r2SCAN gives Se substituting for P in Al4PAsSb2 in Amm2 (1 in 4) (remark: doubtful) a net spin magnetisation per cell of 0.111 μB and a highest spin magnetic moment among all atomic sites of 0.019 μB.
PET-OMat-S (machine-learned potential) predicts that the Rh-Pd-Cu-In compound RhPdCuIn in F-43m has a bulk modulus of 151 GPa.
PBEsol predicts that the (110) surface of Sr2AgBi in Fm-3m (11.2 Å film) has a surface energy γ of 0.56 J/m^2.
HSE06 predicts that the (100) surface plane of hafnium niobium carbide Hf4NbC5 in I4/m (7.2 Å thick film) has a calculated band gap E_g of 0.00 eV.
SOGGA gives the neutral Ru vacancy in Y-Ru-Ga compound YRuGa in P-6m2 (36-atom cell, chemical potentials of the pure elements) (remark: doubtful: it includes the strain energy of another functional's geometry) a formation energy E_f of 0.87 eV.
HSE06 predicts that CsLaSTe in R3m has a calculated largest spacing between adjacent energy levels near the Fermi level of 2.326 eV and a calculated HOMO-LUMO gap of 2.326 eV.
r2SCAN gives the neutral Ca vacancy in Ca-Ag-Ga-Al compound Ca2Ag3Ga4Al in P-4m2 (supercell size: 30 atoms) a DOS near E_F (about ±0.4 eV) of 0.435 states/eV per atom.
PBEsol gives As substituting for Ge in LiNbO3-type ZnGeO3 in R3c (1 in 8) a calculated largest spacing between adjacent energy levels near the Fermi level of 1.051 eV and a calculated HOMO-LUMO gap of 0.000 eV.
r2SCAN+D3(BJ) gives In2Ga4Te3SSe2 in Cm an average volume per atom of 29.1 A^3/atom.
r2SCAN+D3(BJ) predicts that Sb2STe2 in Pm has an average volume per atom of 30.5 A^3/atom.
r2SCAN+SOC gives the (100) surface of YAu2Ga2 in P4/nmm (6.4 Å film) a DOS near E_F (about ±0.2 eV) of 0.623 states/eV per atom.
MACE-MPA-0 (machine-learned potential) gives the neutral N vacancy (next to 1 Al and 3 Ga) in Ga5AlN4P2 in P3 (36-atom cell, chemical potentials of the pure elements) a formation energy E_f of 2.51 eV.
vdW-DF3-opt1 gives the (0001) surface plane of Au-Cu-Ga compound Au3Cu3Ga in P63/m (4.5 Å thick film) a DOS near E_F (about ±0.2 eV) of 0.330 states/eV per atom.
rMS-RPBEl gives Nb5W3 in Cmmm a calculated band gap E_g of 0.00 eV.
In experiments on undoped ZnS (cubic, F-43m), the band gap is 3.67 eV (298 K). LDA gives Mn substituting for Zn in zinc-blende ZnS in F-43m (1 in 16) a calculated largest spacing between adjacent energy levels near the Fermi level of 1.485 eV and a calculated HOMO-LUMO gap of 1.485 eV.
EAM (force field) gives the (010) surface plane of Co-Ni compound CoNi in Pnma (7.9 Å thick film) a surface energy γ of 1.86 J/m^2.
PBEsol gives the neutral Ni vacancy in Zr-Fe-Ni compound Zr2Fe3Ni in P63/mmc (supercell size: 36 atoms) (remark: doubtful) a max. displacement of host atoms of 0.009 Å.
PET-OMat-S (machine-learned potential) gives the (110) surface plane of Cu-In-Sn compound CuInSn2 in P4/mmm (11.3 Å thick film) a surface energy γ of 0.35 J/m^2.
HSE06 gives the zirconium tantalum niobium nitride Zr2Ta3NbN2 in P4mm a DOS near E_F (about ±0.4 eV) of 0.465 states/eV per atom and an energy of mixing ΔE_mix (reference states: ZrNb2N and ZrTa2N, both in space group P4/nmm) of -2.207 meV atom⁻¹.
Experimentally, BaIn2O4 (monoclinic, P21/c) has a band gap of 2.8 eV (powder, diffuse reflectance). HSE06 gives the barium indium oxide BaIn2O4 in R-3m a calculated band gap E_g of 2.34 eV.
HSE06 gives Nb substituting for Ta in TaWMoCo9 in R3m (1 in 4) a ΔE_sub of 0.30 eV.
r2SCAN+rVV10 gives the (010) surface plane of cesium barium cadmium oxide Cs2BaCd2O4 in C2/m (7.9 Å thick film) an E_vac − E_CBM of 1.62 eV.
TASK gives a (11-20)-oriented slab of yttrium hafnium phosphide YHfP2 (approximately 8 Å thick, indexed in the ordered unit cell, with Lu on the outermost Y sites) a work function Φ of 3.27 eV.
r2SCAN+SOC predicts that a Bi-on-Pd substitution (9-fold site) in palladium sulfide Pd3S in Cmcm (1 out of 24) (remark: doubtful: it includes the strain energy of another functional's geometry) has a ΔE_sub of 1.20 eV.